crystal & space group & case & method & remark & result & experiment \\
\hline
LaBiAl2O6 & P-3m1 & - & GGA-PBE & - & electron effective mass m* 0.47 m₀ & - \\
Cd5HgSe6 & #164 & - & PET-OMAD-S (machine-learned potential) & - & E_form -0.40 eV per atom & - \\
NbPtS2Se2 & #156 & - & PBE+D3(BJ) & - & E_form -0.68 eV per atom & - \\
CoNiB & #69 & - & SevenNet-0 (machine-learned potential) & - & lowest zone-center optical phonon frequency (negative if imaginary) -194.9 1/cm & - \\
Pb2ZrSnO6 & Amm2 & - & GGA-PBEsol & - & volume per atom 14.1 A^3/atom & - \\
TaSnS3Se & #156 & - & GGA-PBEsol & - & density of states within about 0.2 eV of the Fermi energy 0.438 states/eV per atom & - \\
Al3V3N8 & #166 & - & optB88-vdW & - & theoretical min. direct gap 0.460 eV & - \\
Ba3SrNb2O9 & #164 & +2% uniaxial deformation along [0001] & GGA-PBEsol & - & average Poisson strain -0.454 % & - \\
ordered Hf0.25Zr0.5Ti0.25O2 & #111 & - & HSE & - & theoretical band-gap energy 5.07 eV & - \\
Pb2SSe & P4/nmm & - & HSE & - & theoretical band-gap energy 0.78 eV & PbS0.5Se0.5 (alloy, Fm-3m): band gap 0.33 eV (300 K) \\
AuSn2 & #225 & constrained to the IrSn2 lattice & PW91 & - & density of states within about 0.2 eV of the Fermi energy 0.479 states/eV per atom; average electron speed at the Fermi level 9.931 10⁵ m/s & - \\
Si2GeO6 & #21 & -2% uniaxial deformation along [100] & PBE0@PBE & - & theoretical band-gap energy 7.30 eV & - \\
ordered Na0.5Li0.5Ta0.5Nb0.5O3 & #146 & - & SCAN & - & E_form -2.81 eV per atom & - \\
HfSSe & #156 & - & PBE+D3(BJ) & - & ρ_calc 6.978 g/cc; mean nearest-neighbor separation 2.584 Å; lattice parameter along the a axis 3.663 Å; c-axis length 5.930 Å; mean distance d_avg of the 6 nearest atoms from the Hf site 2.606 Å & - \\
Co6ZrSiGe5 & P6mm & +1.5% biaxial strain in the (0001) plane & LAK & - & theoretical band-gap energy 0.00 eV & - \\
cubic pyrochlore yttrium pyrogermanate & - & +2.4% uniaxial deformation along [111] & HSE06@PBE & - & theoretical min. direct gap 5.021 eV & - \\
Ag3Ga3Sn2 & Pmm2 & - & GGA-PBE & - & volume per atom 20.9 A^3/atom & - \\
Pd2Ni6GeSi7 & Pm & - & GGA-PBEsol & - & E_form -0.55 eV per atom & - \\
rhenium ditelluride (ReTe2) & #160 & - & rev-vdW-DF2 & - & density of states within about 0.2 eV of the Fermi energy 0.815 states/eV per atom; average electron speed at the Fermi level 2.535 10⁵ m/s & - \\
silver gallium oxide (AgGaO2) & #156 & - & GGA-PBEsol & - & E_form -0.99 eV per atom & - \\
TiMoCo2Al4 & #25 & - & WC & doubtful: it includes the strain energy of another functional's geometry & E_form -0.20 eV per atom & - \\
HgZn2SeTe2 & #156 & biaxial ε∥ = -2.4%, (0001) plane & PET-OMat-S (machine-learned potential) & - & lowest zone-center optical phonon frequency (negative if imaginary) 21.18 1/cm & - \\
VSeO5 & #62 & - & WC & - & largest local magnetic moment (spin contribution) 0.994 Bohr magnetons & - \\
tetragonal rutile stannic oxide & - & -1% uniaxial deformation along [001] & DFT-LDA & - & E_strained − E_unstrained 1.229 meV per atom; σ (uniaxial, tension positive) -3.378 GPa & - \\
ordered In0.5Ga0.5Sb & #186 & pressurized to 2 GPa & GGA-PBEsol & - & volume per atom 27.6 A^3/atom & - \\
Mo3ReSe8 & #25 & constrained to the Mo3ReS8 lattice & r2SCAN+rVV10 & - & mean nearest-neighbor separation 2.490 Å; mean distance d_avg of the 3 nearest atoms from the Se site 2.498 Å & - \\
Ba3HfTi2O9 & #25 & - & SCAN & doubtful & hole effective mass mh* harmonically averaged over directions 1.310 m₀ & - \\
BaPbHf2O6 & #123 & - & WC & - & theoretical band-gap energy 3.44 eV & - \\
aluminium oxide (Al2O3) & #33 & biaxially strained by +2.4% in the (010) plane, cell otherwise fixed & r²SCAN & - & E_strained − E_unstrained 15.46 meV per atom; mean in-plane normal stress in the tension-positive convention 11.36 GPa & - \\
ordered SrHf0.5Ti0.5O3 & #87 & biaxial ε∥ = -0.5%, (001) plane & GGA-PBEsol & - & lattice parameter along the a axis 5.583 Å; c-axis length 8.091 Å; ρ_calc 6.552 g/cc; mean nearest-neighbor separation 2.094 Å; shortest bond length from O to its first coordination sphere 1.953 Å; maximum first-shell bond length around oxygen 2.072 Å & - \\
wurtzite CdSe & P63mc & +0.5% uniaxial strain along [0001] & PBEsol+D3(BJ) & - & E_strained − E_unstrained 0.123 meV per atom; σ (uniaxial, tension positive) 0.285 GPa & - \\
ordered Cs0.75Rb0.25 & #225 & biaxial ε∥ = +1%, (111) plane & PW91 & - & volume per atom 82.0 A^3/atom & - \\